Compound & Space group & Theory & Remark & V/N [Å³/atom] & expt. \\
\hline
Ni$_2$Cr & I4/mmm, #139 & r2SCAN & - & 10.6 & - \\
Sn$_6$AuPt$_2$ & P$\bar{3}$1m, #162 & PBEsol & - & 24.5 & - \\
PtHf$_3$S$_4$Te$_4$ & P2/m, #10 & r²SCAN+D3(BJ)-ATM & - & 27.0 & - \\
YLa$_5$P$_2$S$_4$ & P1, #1 & PET-MAD-S 1.6 (machine-learned potential) & - & 25.5 & - \\
Bi$_2$Te$_2$Se & Cm, #8 & optB86b-vdW & - & 33.2 & - \\
BaAs & P-62m & PBEsol & - & 34.9 & - \\
Ni$_4$Co$_2$La$_3$ & C2/m, #12 & PBEsol & - & 18.3 & - \\
LiCu2SbS4 & Pc & PBEsol & - & 19.7 & - \\
Te2As2S & R-3m & PET-OMat-S+D3(BJ) (machine-learned potential) & - & 24.8 & - \\
Te$_3$SeO$_8$ & Pm, #6 & HSE06+D3 & - & 15.4 & Te3SeO8 (P-1): volume = 14.64 Å³/atom (diffraction) \\
GaMn$_2$Mo & Fm$\bar{3}$m, #225 & r2SCAN & doubtful & 14.4 & - \\
Zn$_4$PtY$_5$ & P4/mmm, #123 & PET-OMat-S (machine-learned potential) & - & 22.6 & - \\
ZnCd$_5$S$_4$Te$_2$ & Pmm2, #25 & Stillinger-Weber (force field) & - & 26.7 & - \\
Nb$_2$Hf$_2$CN$_2$ & Imm2, #44 & PET-OMAD-S (machine-learned potential) & - & 12.6 & - \\
Zn$_3$Mg$_2$S$_5$ & I$\bar{4}$m2, #119 & PBEsol & - & 20.5 & - \\
FeCa$_3$O & Pm$\bar{3}$m, #221 & PET-OMat-S (machine-learned potential) & - & 23.1 & - \\
Al$_6$Cu$_3$LiNi$_2$Zr$_6$ & P$\bar{6}$, #174 & PBEsol & - & 16.1 & - \\
In5NAs3Sb & R3m & PET-OMAD-S (machine-learned potential) & - & 26.6 & - \\
Rh$_2$Zr$_2$SbAs & P$\bar{4}$m2, #115 & PET-MAD-S 1.6 (machine-learned potential) & - & 19.8 & - \\
AgWZr & P4/nmm, #129 & PET-OMat-S (machine-learned potential) & - & 19.0 & - \\
PdIrLa$_2$ & P2$_1$/m, #11 & PBEsol & - & 23.7 & - \\
CuPtFe & Imm2, #44 & PET-OMat-S (machine-learned potential) & - & 13.3 & - \\
NiAs-type SnIr & - & PBEsol & - & 19.2 & volume = 19.05 Å³/atom (diffraction) \\
TiTaSi & I4/mmm & PET-OMAD-S (machine-learned potential) & - & 16.3 & - \\
Pt$_5$Cr & Cm, #8 & PBEsol & - & 14.6 & - \\
MnZn & P4/mmm & r2SCAN & - & 14.3 & MnZn (Pm-3m): volume = 14.47 Å³/atom (diffraction) \\
PtTbP & P$\bar{6}$m2, #187 & r2SCAN & - & 19.1 & - \\
Ga$_4$In$_2$Te$_5$Se & Cm, #8 & PET-OMAD-S+D3(BJ) (machine-learned potential) & - & 28.3 & - \\
Ni$_{12}$WRe$_2$ & I4/m, #87 & HSE06 & - & 11.1 & - \\
AlTl$_8$ & C2/m, #12 & PET-MAD-S 1.6 (machine-learned potential) & doubtful: it relaxed to a cell whose proportions differ from the given one's by over 8% & 29.4 & - \\
HfPd5In4 & P4/mmm & PET-OMat-S (machine-learned potential) & - & 18.3 & - \\
CuCo & Pmma, #51 & r2SCAN & - & 11.3 & - \\